[r2SCAN] Sc2Ni6B in Fm-3m: ρ_calc = 7.10 g cm⁻³, decomposition energy (negative if stable) = -16 meV per atom, cohesive energy per atom = 5.17 eV per atom, electronic density of states at the Fermi level N(EF) = 0.53 per eV per atom
[r2SCAN] SmRhSn in P-62m: average volume per atom = 22 A^3/atom
[r²SCAN+rVV10] Al2SeS2 in Cc: ρ_calc = 2.88 g cm⁻³, cohesive energy per atom = 4.42 eV per atom
[r²SCAN+U] CoAl2O4 in Fd-3m: ΔHf = -2.8 eV per atom [expt.: formation enthalpy = -1946.8 kJ/mol (cubic, 298 K)]
[r2SCAN] wolframite-type ScNbO4(010): valence band maximum below the vacuum level = 7.3 eV
[r2SCAN] MnGa2 in P4/mmm: highest magnetic moment on any atom = 3.46 Bohr magnetons, magnetic polarization J = 0.00 T, abs((N_↑ − N_↓)/(N_↑ + N_↓)) at EF = 0.00 %, FM stabilisation energy against the most favourable competing order = -6 meV per magnetic atom
[r²SCAN+rVV10] CdSnSb2 in I-42d, (101) surface: surface energy σ = 0.6 J/m^2
[r²SCAN+rVV10] chalcopyrite CdGeP2 in I-42d, (103) surface: surface energy σ = 0.9 J/m^2
[HSE06] Li4B2O5 in C2/c: computed VBM–CBM gap = 6.8 eV
[r2SCAN] chalcopyrite CuGaS2: bulk elastic modulus = 86 GPa [expt.: bulk modulus = 97 GPa (chalcopyrite)]
[HSE06 fit to orders] VO in Pmmn, transition: Néel: T_N^MF (HSE06, energy mapping) = 1266 K, Curie-Weiss temperature from HSE06 energy mapping = -2454 K, magnon band width W_mag (HSE06 fit to spin configurations) = 240 meV, spin-wave speed c from a spin model fitted to HSE06 energies of magnetic orderings = 65.9 km/s
[r2SCAN] Y6Ni2Rh(112) in Immm, spin polarization neglected: work function φ = 3.1 eV
[r2SCAN] ErNi3Si(103) in I4mm, spin polarization neglected: surface energy σ = 1.9 J/m^2
[r2SCAN] HfVMo in Imma: ρ_calc = 10.62 g cm⁻³, decomposition energy (negative if stable) = -15 meV per atom, cohesive energy per atom = 5.70 eV per atom, electronic density of states at the Fermi level N(EF) = 1.11 per eV per atom
[G0W0 with the Bethe-Salpeter equation (from r²SCAN)] GaGeO3 in P-31m: computed G0W0+BSE optical gap = 4.48 eV, lowest zero-momentum exciton energy EX (G0W0/BSE) = 4.55 eV, computed binding energy of the exciton associated with the optical gap = 0.28 eV
[r2SCAN] CeRuGe5 in I4/mcm: average volume per atom = 19 A^3/atom
[r2SCAN] calcite-type GaBO3: bulk elastic modulus = 215 GPa
[r2SCAN] Th3Bi2N2 in C2/m: modulus of rigidity = 43 GPa, E = 109 GPa
[r²SCAN+DMFT at 600 K with a fixed double counting] Mn7C3 in Pnma: percentage of magnetic-ion-derived states at the poorer edge of the DMFT gap Eg, reported as 0 if Eg is zero or set by a wide band = 0.00 %
[r2SCAN] Fe5AlSi4 in P4/mmm: ρ_calc = 6.71 g cm⁻³, decomposition energy (negative if stable) = 18 meV per atom, cohesive energy per atom = 4.84 eV per atom, electronic density of states at the Fermi level N(EF) = 0.19 per eV per atom
[AFQMC on cohesion (against r²SCAN)] Li4CdO3 in Imm2: change in cohesive energy on going from DFT to auxiliary-field QMC = 0.05 eV per atom
[r²SCAN+rVV10] BaSnS2 in P21/c: average volume per atom = 29 A^3/atom [expt.: volume = 28.57 Å³/atom (diffraction)]
[r²SCAN+U] Ba8Mn8O23 in Amm2: average volume per atom = 14 A^3/atom
[r2SCAN] B2 MnZn in Pm-3m: modulus of rigidity = 37 GPa, E = 99 GPa
[r2SCAN] InIrO4 in P21/c: bulk elastic modulus = 205 GPa
[r²SCAN+rVV10] ThSe2Br2 in P-1: net magnetic moment μ = 0.0 μB/atom
[r²SCAN+rVV10] BaAg2Te2 in Pnma: average volume per atom = 30 A^3/atom
[r2SCAN] Zr2ZnN in P63/mmc: ΔHf = -1.1 eV per atom
[r²SCAN+U] CrNb3O6 in P1: ΔHf = -2.5 eV per atom
[r2SCAN] SiO2 in C2/m, (001) surface: valence band maximum below the vacuum level = 8.4 eV [expt.: SiO2 (amorphous): ionisation energy = 9.4 eV]
[r²SCAN+U] BaMnGaF7 in C2/c: ρ_calc = 4.92 g cm⁻³, decomposition energy (negative if stable) = -4 meV per atom
[r2SCAN] LiNi2Ir in Cmmm: net magnetic moment μ = 0.3 μB/atom